Computed values

formula; symmetry; observed; method; result
zincblende CdS; -; density 4.82 g/cm³ (cubic), a = 5.832 Å (X-ray diffraction); PBE; "density 4.609 g/cc; mean distance to the closest neighbouring atom 2.566 angstrom; unit cell dimension a 5.927 angstrom; mean Cd-site bond distance (CN = 4) 2.566 angstrom"
AlB2; P6/mmm; density 3.19 g/cm³ (hexagonal, X-ray), a = 3, c = 3.24 Å (hexagonal); PBEsol; "density 3.177 g/cc; mean distance to the closest neighbouring atom 1.948 angstrom; unit cell dimension a 3.001 angstrom; lattice constant c 3.257 angstrom; mean Al-site bond distance (CN = 12) 2.378 angstrom"
Sb2AlP3; P-3m1; -; PBE; "density 4.955 g/cc; mean distance to the closest neighbouring atom 2.688 angstrom; unit cell dimension a 3.861 angstrom; lattice constant c 9.433 angstrom; mean Sb-site bond distance (CN = 6) 2.799 angstrom"
W3NbS8; P-6m2; -; PBE+D3(BJ); "density 7.059 g/cc; mean distance to the closest neighbouring atom 2.421 angstrom; unit cell dimension a 3.188 angstrom; lattice constant c 24.08 angstrom; mean Nb-site bond distance (CN = 6) 2.442 angstrom"